Computed values

Compound	Symmetry	observed	Theory	Remark	Result
LuAuSi	P-6m2, #187	volume 18.79 Å³/atom (diffraction)	r2SCAN	-	volume 19.0 Å³ per atom
Sr3Cu3Ga	C2/m	-	r2SCAN	-	electrons per atom (filled shells, Cu 3d) 9.8; band centre from the Fermi level (filled shells, Cu 3d) -3.00 eV; electrons per atom (filled shells, Ga 4s) 1.6; band centre from the Fermi level (filled shells, Ga 4s) -6.21 eV; electrons per atom (filled shells, Ga 4p) 3.2; band centre from the Fermi level (filled shells, Ga 4p) -2.08 eV
LaAgAs	P63/mmc, #194	-	r2SCAN	-	nearest neighbours (Ag–As) 2.56 Å; nearest neighbours (La–As) 3.32 Å
SrRhZn3	P4/nmm	-	r2SCAN	-	plasma frequency 4.23 eV; rms Fermi velocity 5.76 ×10⁵ m/s; resistivity times mean free path 16.7 ×10⁻¹⁶ Ω m²; lowest plasma frequency 4.04 eV; highest plasma frequency 4.32 eV; resistivity times mean free path along best axis 16.3 ×10⁻¹⁶ Ω m²
C18H28FeN14O2Se2	P-1, #2	-	r2SCAN+rVV10	-	elastic constant (C45) 4.5 GPa; elastic constant (C46) 0.8 GPa; elastic constant (C56) -3.2 GPa
C13H18N4S	P-1, #2	-	HSE06	-	computed least direct gap 4.71 eV; computed band gap with spin-orbit coupling 4.70 eV
FrReO4	I41/a, #88	-	r2SCAN	-	mean Bader charge (Fr) 0.95 e; mean Bader charge (Re) 2.92 e; mean Bader charge (O) -0.97 e
V3Ni4Ga2	P-3m1, #164	-	r2SCAN	metallic, and in good metals electrons carry most of the heat	bulk over shear modulus 3.60; longitudinal sound speed 5.78 km/s; transverse sound speed 2.60 km/s; mean sound speed 2.94 km/s; Debye temperature 381 K; minimum lattice thermal conductivity 1.2 W/(m K)
SrIrO3	C2/c, #15	-	r2SCAN	-	unscreened plasma energy of free electrons 2.89 eV; least unscreened plasma energy over polarisations 0.75 eV; lowest plasmon 1.94 eV; width of clear window above plasmon 1.59 eV; sunlight absorbed by an opaque piece 72 %; daylight through a 10 nm film 95 %
CsNiMnCl6	C2, #5	-	r2SCAN+U+rVV10	-	volume 29.0 Å³ per atom
VW8	I4/mmm, #139	-	r2SCAN	-	bulk modulus 306 GPa
Ta4W	I4/m, #87	-	r2SCAN	-	field gradient Vzz (Ta) -3.44 ×10²¹ V/m²; field gradient's asymmetry (Ta) 0.70; quadrupole coupling size (Ta) 264 MHz; highest NQR line (Ta) 53.6 MHz; field gradient Vzz (W) -4.00 ×10²¹ V/m²; field gradient's asymmetry (W) 0.00
inverse perovskite Ba3PbO	-	-	r2SCAN+rVV10	-	wavelength (dip in reflectance) 430 nm; reflectance (dip in reflectance) 33 %
SrPtP	P213	-	r2SCAN	-	sunlight absorbed by an opaque piece 55 %; daylight through a 10 nm film 36 %; mean interband ε2 from 800 to 2500 nm 25
Hf2Ni5Cu2	C2/m, #12	-	r2SCAN	-	electrons per atom (filled shells, Hf 5d) 3.2; band centre from the Fermi level (filled shells, Hf 5d) -2.80 eV; electrons per atom (filled shells, Ni 3d) 8.9; band centre from the Fermi level (filled shells, Ni 3d) -1.86 eV; electrons per atom (filled shells, Cu 3d) 9.7; band centre from the Fermi level (filled shells, Cu 3d) -3.56 eV
C16H24CaN6O10S4	P-1	-	HSE06	-	computed least direct gap 3.59 eV; computed band gap with spin-orbit coupling 3.59 eV